We ran DFT (PBE) on Al2AsSb in P-4m2 and found that its formation energy is -0.30 eV/atom.

We ran DFT (LDA) on ordered Cs0.75Rb0.25Cl in No. 65 (remark: doubtful: it includes the strain energy of another functional's geometry) and found that its formation energy is -2.11 eV/atom.

We ran DFT (PBE) on In4GaP2Sb3 in R3m and found that its formation energy is -0.13 eV/atom.

We ran DFT (r2SCAN) on intermetallic AgNiZn in No. 189 and found that its formation energy is 0.13 eV/atom.

When mercury zinc selenide (Hg2ZnSe3) in No. 5 is calculated with PBE+D3 (remark: doubtful: it includes the strain energy of another functional's geometry), the formation energy is -0.32 eV/atom.

When lead zirconium titanium oxide (Pb2ZrTiO6) in No. 38 is calculated with DFT (PBE), the formation energy is -2.41 eV/atom.

We ran DFT (r2SCAN) on zinc phosphide (Zn3P2) in No. 224 and found that its formation energy is -0.07 eV/atom. As measured, Zn3P2 (P42/nmc) has a formation enthalpy of -160 kJ/mol (298 K, thermochemical tables).

We ran DFT (LDA) on W3MoSe2Te6 in No. 6 (remark: doubtful: it includes the strain energy of another functional's geometry) and found that its formation energy is -0.22 eV/atom.